According to r²SCAN, Co2LaAsN (Cmcm) has a V/N of 14.6 Å³ per atom. At the r²SCAN level, 1:2 ordered perovskite barium magnesium tantalate shows a shear modulus μ of 91 GPa and a Young's modulus of 225 GPa. According to r²SCAN, Nb3Bi3Sr2O14 (P-1) has a shear modulus μ of 28 GPa and a Young's modulus of 73 GPa. At the r²SCAN level, tetragonal calcium titanium oxide (I4/mcm) shows a net magnetic moment μ of 0.00 μB per atom. At the r²SCAN+U level, K4CuTeO6 (P-1) shows a V/N of 15.0 Å³ per atom. According to r²SCAN, CaAl2O4 (P63) has a shear modulus μ of 46 GPa and a Young's modulus of 117 GPa. According to r²SCAN+rVV10, Ta8Co (I4/mmm) has a formation energy of -0.01 eV atom⁻¹. At the TASK level, ZnMg3Se4 (I-42m) shows a calculated difference between the minimum direct gap and the fundamental gap with the TASK functional of 0.00 eV. Experimentally, MnWO4 (P2/c) has a bulk modulus of 131 GPa (single crystal, high-pressure single-crystal diffraction of Macavei and Schulz). According to r²SCAN+U+rVV10, manganese(II) tungstate (P2/c) has a compression modulus of 145 GPa. According to Boltzmann equation in r²SCAN+rVV10, Sn2SeS (Pmn2_1) (temperature: 300) has a lattice thermal conductivity (κxx + κyy + κzz)/3 at 300 K (r2SCAN, BTE) of 1.75 W/(m·K), a lowest directional κL at 300 K (r2SCAN, phonon BTE) of 0.78 W/(m·K), a highest-to-lowest directional ratio of lattice thermal conductivity κl at 300 K obtained by solving the BTE with r2SCAN force constants of 3.82, a mean fractional phonon linewidth at T = 300 K from r²SCAN Boltzmann transport calculations of 2.10 % and a wave-like tunneling fraction of the lattice thermal conductivity at 300 K from the Boltzmann transport equation with r2SCAN of 4.00 %. According to r²SCAN, MnNi4Zn3 (R-3m) has a V/N of 11.8 Å³ per atom. At the r²SCAN level, Sn3Fe2Mn (Cmmm) shows a V/N of 18.8 Å³ per atom. According to r²SCAN+rVV10, Ag2NaCsTe2 (C2/m) has a formation energy of -0.69 eV atom⁻¹. At the r²SCAN+U level, Ti4O5 (I4/m) shows a highest magnetic moment on any atom of 0.88 Bohr magnetons, a spontaneous magnetization of 0.00 T and a min(E_non-FM) − EFM of -221 meV per magnetic atom. According to r²SCAN, GaHf2C (P6_3/mmc) has a second-largest principal plasma energy ħω_p as a fraction of the largest of 1, a solar absorptance of a flat surface of 48 %, a luminous transmittance in daylight (200 nm film) of 0.00 %, a negative of the ratio of the real to the imaginary part of the permittivity at 555 nm of 0.00, a reflectance at 555 nm of 48 % and a polarization contrast in reflectance at 555 nm of 2 points. At the HSE06 level, Ga4Se3S (P63mc) shows a calculated smallest direct band-gap energy Eg,dir of 1.99 eV. At the r²SCAN+U level, molybdenum dioxide (Pnma) shows a net magnetic moment μ of 0.67 μB per atom. At the r²SCAN with independent particles and HSE06's gap, where absorption reaches 1 per μm level, ZnMgSe2 (Pmn2_1) shows a photon energy at which the absorption coefficient reaches 1 μm⁻¹ of 2.93 eV. According to r²SCAN, AuLaCa2F8(1 0 1) surface (I4/mmm) has a surface formation energy of 0.50 J m⁻². As measured, CuGaTe2 (I-42d) has a thermal conductivity of 6.7 W/(m K) (300 K, less the electrons' part, lattice part). According to Boltzmann equation in r²SCAN+rVV10, chalcopyrite copper gallium telluride (I-42d) has a highest-to-lowest directional ratio of lattice thermal conductivity κl at 300 K obtained by solving the BTE with r2SCAN force constants of 1.00, a lowest directional κL at 300 K (r2SCAN, phonon BTE) of 13.14 W/(m·K), a mean fractional phonon linewidth ⟨Γ/ω⟩ at T = 300 K from vdW-corrected r²SCAN of 1.0 % and a lattice thermal conductivity (κxx + κyy + κzz)/3 at 300 K (r2SCAN, BTE) of 13.15 W/(m·K). Measurements on NaNi4(CO3)3(OH)3·3H2O (P63) find a refractive index of 1.65 (kambaldaite, at 589 nm, in the basal plane). At the HSE06, on the structure from r²SCAN+U, of the electrons alone, at long wavelengths level, kambaldaite (NaNi4(CO3)3(OH)3·3H2O) shows a birefringence Δn of 0.035 and a refraction index of 1.665. According to r²SCAN, Cu3Pt2 (R-3m) has a mass per unit volume of 14.55 g/cc, a ΔE vs. competing phases of 33 meV per atom, an atomization energy per atom of 4.75 eV atom⁻¹ and a N(EF) of 0.36 per eV per atom. According to r²SCAN+rVV10, Sr3AsP2 (P-62m) has a shear modulus μ of 28 GPa and a Young's modulus of 70 GPa. At the r²SCAN level, Zn3Pd5Sr4(11-28) surface (P-6m2) shows a surface formation energy of 0.83 J m⁻².